Computed values

- 4H-silicon carbide, at 15 gigapascals: vdW-DF atomic volume 10.1 Å3/atom; vs experimental value: SiC (24-layer polytype, R3m) at ambient pressure: volume 10.37 Å³/atom (diffraction)
- cubic Ni3Pd [Fm-3m], at 2 gigapascals: MEAM (force field) atomic volume 11.9 Å3/atom
- trigonal TaWS3Te [P3m1]: DFT (LDA) atomic volume 19.0 Å3/atom
- rhombohedral PbGeCS [R3m]: rev-vdW-DF2 atomic volume 19.0 Å3/atom
- GeSiO4 [P21/c], +2.4% biaxial strain in the (010) plane: PET-MAD-S 1.6 (machine-learned potential) atomic volume 8.8 Å3/atom
- CuZn4As3 [P-6m2]: DFT-PBEsol atomic volume 17.6 Å3/atom
- rhombohedral InGaAl2O6 [R3], R3 atomic arrangement with 25% mixed pairs: DFT (r2SCAN) atomic volume 9.8 Å3/atom
- orthorhombic HfTiGe2 [Pmmn]: MACE-MPA-0 (machine-learned potential) (remark: doubtful) atomic volume 17.5 Å3/atom